First-principles data

Task: estimate the PBEsol result for MnZnO₃ (R32) (remark: doubtful).
Answer: me* 3.08 mₑ

Task: estimate the optB88-vdW result for Zn₂AsBr (R3m) (+0.75% shear, axes [0001] and [11̄00]).
Answer: strain energy 0.039 meV/atom and shearing stress 0.057 GPa

In the lab, unstrained SnS2 (P-3m1) shows a highest zone-centre phonon of 339 cm⁻¹ (single crystal, room-temperature far-infrared reflectivity).
Task: estimate the PBE+D3(BJ) result for 1T-SnS₂ ((0001) plane strained biaxially by -1.2%) (remark: without LO-TO splitting).
Answer: highest optical phonon frequency at Γ 343 cm^-1

Task: estimate the PBEsol result for CdCrMnO₄ (C2/c).
Answer: shortest O–neighbor distance in the first coordination shell 1.891 angstrom and maximum first-shell bond length around oxygen 2.226 angstrom

As measured, unstrained Cu2O (Pn-3m) has a volume of 12.96 Å³/atom (diffraction).
Q: What does MACE-MPA-0 (machine-learned potential) give for Cu2O (Pn-3m) (+1% uniaxial strain along [110])?
A: The average volume per atom is 13.2 Å³/atom.

Task: estimate the rev-vdW-DF2 result for ZnSnO2 (P4mm).
Answer: a 3.882 angstrom, cell length c 4.577 angstrom, density ρ 5.202 g cm⁻³, ⟨dNN⟩ 2.072 angstrom, shortest Zn–neighbor distance in the first coordination shell 2.017 angstrom and maximum first-shell bond length around zinc 2.017 angstrom

Q: What does PBEsol give for TiWAl₁₀ (P312) (remark: doubtful)?
A: The average volume per atom is 15.5 Å³/atom.

Task: estimate the WC result for Cu3Au-type Ag₃Au (at the lattice parameters of Ag₃In).
Answer: bulk modulus 93 GPa

Q: What does PBEsol give for Ru₄RhCo₃ (Pmm2) ((001) plane strained biaxially by +1%)?
A: The average volume per atom is 12.4 Å³/atom.

Q: What does PBE give for Y3NiAlS7 (P63) (remark: not the ground state; doubtful)?
A: The cell length c is 6.120 angstrom, the shortest Ni–neighbor distance in the first coordination shell is 2.429 angstrom and the maximum first-shell bond length around nickel is 2.454 angstrom.

Experiment gives CuAsSe2 (phase not stated) a formation enthalpy of -73.8 kJ/mol (298 K, EMF).
Q: What does AM05 give for CuAsSe₂ (R3m)?
A: The ΔEf is 0.05 eV/atom.

Task: estimate the PBE result for HfO2 (P42/nmc) (+1.5% biaxial strain in the (001) plane, other dimensions held).
Answer: strain energy 8.566 meV/atom and mean in-plane stress (negative in compression) 8.343 GPa

Task: estimate the PBEsol result for Hf₂TiVN₄ (P2/m).
Answer: computed Eg 0.00 eV

Task: estimate the PBE result for Au4N3F3 (C2).
Answer: average volume per atom 15.5 Å³/atom

Q: What does PET-OMat-S+D3(BJ) (machine-learned potential) give for LuCuSbI (P3m1)?
A: The lowest zone-center optical phonon frequency (negative if imaginary) is 25.95 cm^-1.

Q: What does PBEsol give for Sr₂ZrRuO₆ (P4/mmm) (uniaxial ε_[001] = -1.5%, ε⊥ = 0)?
A: The ⟨dNN⟩ is 2.137 angstrom, the shortest Ru–neighbor distance in the first coordination shell is 1.968 angstrom and the maximum first-shell bond length around ruthenium is 1.968 angstrom.